G0W0@PBEsol gives GaAl2C (P3m1) (start: PBEsol) a G0W0/PBEsol hot-electron lifetime at 2 eV of 16.4 fs, an inelastic mean free path λ for electrons at 2 eV from one-shot GW with a PBEsol starting point of 17.1 nm, a quasihole lifetime at 2 eV from one-shot GW on top of PBEsol of 8.8 fs, a hole IMFP at 2 eV from PBEsol-based G0W0 of 6.2 nm and an inelastic mean free path λ for electrons at 5 eV from one-shot GW with a PBEsol starting point of 3.0 nm.

r2SCAN meta-GGA predicts that PdScTe (Pnma) has a ΔHf of -0.86 eV/atom.

HSE06 hybrid DFT predicts that Be3SiO5 (P21) has a computed lowest direct bandgap of 8.30 eV.

r2SCAN meta-GGA gives MgTiVB2N2 (R3m) a ΔHf of -1.11 eV/atom.

HSE06 hybrid DFT predicts that AlSiCN (Pmn21) has a computed lowest direct bandgap of 4.79 eV.

Boltzmann transport in two models of scattering (r2SCAN's bands fitted to HSE06's, with spin-orbit coupling) predicts that HfSe (P-6m2) has a two-signed Seebeck coefficient S (T = 300 K) of 0.0 μV K⁻¹.

r2SCAN, for the best-conducting or the mean polarisation gives LiYSnBi (P4/nmm) (wavelength: 1550, thickness: 10) (remark: above a zero of ε1 at 1.99 eV that is too damped to count) a lowest plasmon energy (best-conducting or mean polarization) of 13.71 eV.

r2SCAN+U predicts that α-V2O5 (Pmmn) has a ΔHf of -2.29 eV/atom. Experimentally, it has a formation enthalpy of -373 kcal/mol (298 K).

r2SCAN meta-GGA predicts that Sr2Ir (Fm-3m) has a ΔHf of -0.11 eV/atom.

r2SCAN meta-GGA predicts that CsDySb2Te5(001) (Pnma) has a γ_surf of 0.15 J/m^2.

r2SCAN meta-GGA gives MgSnVO3F3 (Pmn21) a ΔHf of -2.87 eV/atom.

phonons alone in r2SCAN, at 300 K predicts that OsB2 (P63/mmc) has an electron mean free path λ at room temperature (r2SCAN) of 3.7 nm.

HSE06+D3 gives SnGeO3 (R-3) (temperature: 300) an isotopically pure mean κL at room temperature (HSE06, BTE) of 20.14 W/m·K, a relative contribution of four-phonon processes to the scattering of heat-carrying modes at room temperature, from the Boltzmann transport equation with HSE06 of 3.0 % and a Λ at κ_cum/κL = 0.5 (HSE06 phonon BTE, 300 K) of 170.1 nm.

HSE06 with spin-orbit coupling where it matters, averaged at 300 K, over all directions predicts that In4S3 (Pnnm) (carriers: holes) has a ⟨mh*⟩ (HSE06) of 0.38 m0.

r2SCAN meta-GGA predicts that LiBO2 (P21) has a density ρ of 2.20 g cm⁻³, a decomposition energy (negative if stable) of 21 meV per atom and a cohesive energy of 5.90 eV/atom. As measured, LiBO2 (P21/c) has a density of 2.18 g/cm³.

r2SCAN's bands with HSE06's correction to the gap (with spin-orbit coupling) gives MoO3 (R3) (temperature: 900, carriers: electrons, doping: 19) a computed fundamental gap including spin–orbit effects of 3.36 eV. In the lab, MoO3 (orthorhombic layered, Pnma) shows a band gap of 3.0 eV.

r2SCAN+rVV10 predicts that BaY2(O2)F6(100) (C2/m) has a γ_surf of 0.63 J/m^2.

r2SCAN meta-GGA predicts that the (102) surface of Fe2CoPt (P4/mmm) has a γ_surf of 2.06 J/m^2.

r2SCANh gives Sr6PbFe4O10Br4Cl2 (P-4m2) a magnetization M of 0.00 μB/atom.

r2SCAN meta-GGA gives Gd2Y2O4TeF2 (R-3m) a density ρ of 6.79 g cm⁻³, a decomposition energy (negative if stable) of 51 meV per atom and a cohesive energy of 6.57 eV/atom.

r2SCAN+rVV10 predicts that CsBe2SbF8(10-10) (P-3) has a γ_surf of 0.16 J/m^2.

r2SCAN+rVV10 gives ScSbSe2S (I4/m) a ΔHf of -1.15 eV/atom.

rev-vdW-DF2 predicts that Y3InN2 (P63/mmc) has a magnetization M of 0.00 μB/atom.

r2SCAN meta-GGA gives GdBO3 (R-3c) a magnetization M of 0.00 μB/atom. Measurements on GdBO3 (C2/c) find a saturation moment per atom of 1.32 μB (powder, 2 K, magnetisation saturated in 9 T).